DFT results

Calculations on monoclinic RbHS (rubidium hydrosulfide) (P2₁/m, No. 11) (+0.75% (010) biaxial strain) with DFT-PBEsol (remark: without LO-TO splitting) yield a highest zone-center phonon frequency of 2562 cm-1.

With DFT (LDA), we obtain for In3NSb2 (I-4m2) a lowest optical phonon at the zone centre (negative if imaginary) of 26.10 cm⁻¹.

With SCAN, we obtain for hexagonal BeZn₂STe₂ (P6₃mc, No. 186) a hole mass (harmonic mean over directions) of 0.301 m_e.

With DFT-PBEsol, we obtain for tetragonal CaAg₂Ge₂ (I4/mmm, No. 139) (+1% axial strain in the [110] direction) a volume of 20 Å³/atom. In experiments on unstrained CaAg2Ge2 (I4/mmm), the volume is 20.49 Å³/atom (diffraction).

With PET-MAD-S 1.6 (machine-learned potential), we obtain for tetragonal ordered Mg₀.₂₅Cd₀.₂₅Zn₀.₅Te (I4̄, No. 82) a shear modulus (Hill average) of 17.39 GPa, a Young's modulus (Hill average) of 45.82 GPa, a highest zone-centre vibration of the computed cell of 252.4 cm⁻¹, an energy of mixing from MgZnTe2 and CdZnTe2 in the I-42d structure of -1.532 meV/atom, a Poisson's ratio (Hill average) of 0.318 and a longitudinal speed of sound in a polycrystal of 3.551 km/s.

With SG4, we obtain for rhombohedral SrIrZn₂ (R3m, No. 160) a lowest optical phonon at the zone centre (negative if imaginary) of 66.83 cm⁻¹.

With DFT-HSE06, we obtain for tetragonal BaAu₅Zn (I4̄m2, No. 119) (remark: doubtful) a density of states within about 0.2 eV of the Fermi level of 0.341 states/eV per atom.

Calculations on tetragonal AgGaSi₅ (P4/mmm, No. 123) with MACE-MPA-0 (machine-learned potential) yield a volume of 17 Å³/atom.

Calculations on trigonal YbMn₂Sb₂ (P3̄m1, No. 164) with DFT-PBEsol (remark: not the ground state) yield a volume of 22 Å³/atom. In experiments on it, the volume is 26.35 Å³/atom (diffraction).

Calculations on monoclinic LaCoAl (C2/m, No. 12) with DFT-PBEsol yield a density of states within about 0.2 eV of the Fermi level of 0.695 states/eV per atom and a resistivity times mean free path, ρλ (mean over directions) of 18.70 10⁻¹⁶ Ω m².

Calculations on monoclinic SiO₂ (silica) (C2, No. 5) (-0.8% (010) biaxial strain) with Tersoff (force field) (remark: without LO-TO splitting) yield a highest zone-center phonon frequency of 1248 cm-1. Experimentally, unstrained SiO2 (rutile (stishovite), P42/mnm) has a highest zone-centre phonon of 967 cm⁻¹ (Raman scattering).

With DFT-r2SCAN, we obtain for orthorhombic SnSSe (I2₁2₁2₁, No. 24) a volume of 31 Å³/atom.

Calculations on tetragonal PbTe₃ (P4/mmm, No. 123) (fixed SnTe₃ cell) with DFT-HSE06 (remark: doubtful) yield a density of states within about 0.2 eV of the Fermi level of 0.322 states/eV per atom and a mean Fermi velocity of 12.29 10⁵ m/s.

Calculations on hexagonal ordered Hf₀.₅Zr₀.₅N (P6₃/mmc, No. 194) with PET-MAD-S 1.6 (machine-learned potential) yield a volume of 12 Å³/atom.

Calculations on Cs2RbRhCl6 (Fm-3m) with HISS+SOC yield a theoretical band gap of 4.4 eV.

Calculations on tetragonal Zr₄Al (I4/m, No. 87) with r2SCAN-L yield a formation energy of -0.2 eV/atom.

Calculations on orthorhombic HfZr₂Ga₃Al₆ (Fmmm, No. 69) with HISS yield a volume of 17 Å³/atom.

With M08-HX, we obtain for GaAl3SbAs3 (R3m) (-3.6% uniaxial strain along [1-100]) a theoretical band gap of 2.6 eV.

Calculations on orthorhombic ordered Mg₀.₂₅Cd₀.₇₅Se₀.₂₅Te₀.₇₅ (Pmm2, No. 25) (+1% axial strain in the [010] direction) with DFT-r2SCAN yield a theoretical smallest direct gap of 1.387 eV.

With LDA (VWN), we obtain for tetragonal TiTa₂W₃ (P4/mmm, No. 123) a density of states within about 0.2 eV of the Fermi level of 1.060 states/eV per atom.

Calculations on monoclinic SrAl₄S₇ (C2/c, No. 15) (+1% axial strain in the [010] direction) with DFT-r2SCAN yield a volume of 25 Å³/atom.

With MACE-MPA-0 (machine-learned potential), we obtain for rhombohedral Pb₄SnS₄Se (R3̄m, No. 166) a volume of 27 Å³/atom.

With r2SCAN+D3(BJ), we obtain for hexagonal C₆N₆O₃ (P6₃/m, No. 176) (at 1 GPa) (remark: without LO-TO splitting) a highest zone-center phonon frequency of 2270 cm-1.

Calculations on YErC4 (Cmmm) (on the lattice of LaYC4) with DFT-HSE06 yield a net magnetic moment of 0.5 μB/atom.